Computed values

We ran optB88-vdW on AlB7N8 (Pmm2) and found that its mean atomic volume is 9.6 A^3/atom. We ran PBE+D3(BJ) on NiSbTe4 (P2/m) (-1.6% biaxial strain in the (010) plane) and found that its mean atomic volume is 25.4 A^3/atom. We ran GGA-PBE on ordered Sc0.5In0.5N (R-3m) and found that its mean atomic volume is 12.3 A^3/atom. When MnFe2Ni2 (P4/mmm) (-2.25% [001] uniaxial strain) is calculated with PET-OMat-S (machine-learned potential), the mean atomic volume is 11.2 A^3/atom. We ran GGA-PBE on HfZr5N6 (C2/m) (+1% [001] uniaxial strain) and found that its mean atomic volume is 12.1 A^3/atom. When InGaAs2 (P3m1) (+1.5% biaxial strain in the (11-20) plane) is calculated with PET-OMat-S+D3(BJ) (machine-learned potential), the mean atomic volume is 26.3 A^3/atom. We ran optB88-vdW on AgAu2Sb (R-3m) (at 4.5 GPa) and found that its mean atomic volume is 19.8 A^3/atom. In experiments on unstrained SiO2 (P3121), the volume is 12.62 Å³/atom (diffraction). When α-quartz silica (P3221) ((0001) plane strained biaxially by -0.5%) is calculated with PET-MAD-S 1.6 (machine-learned potential), the mean atomic volume is 12.5 A^3/atom. We ran PET-MAD-S 1.6 (machine-learned potential) on Li5AgCl6 (C2/m) and found that its mean atomic volume is 17.8 A^3/atom. As measured, Ru (P63/mmc) has a volume of 13.55 Å³/atom (diffraction). We ran r²SCAN on hcp ruthenium and found that its mean atomic volume is 13.6 A^3/atom. When CuAu-ordered Ga2AsP (P-4m2) (+1% biaxial strain in the (001) plane) is calculated with GGA-PBE, the mean atomic volume is 22.5 A^3/atom. We ran GGA-PBE on Ba2BiTaO6 (P4/mmm) (at p = 8 GPa) and found that its mean atomic volume is 15.3 A^3/atom.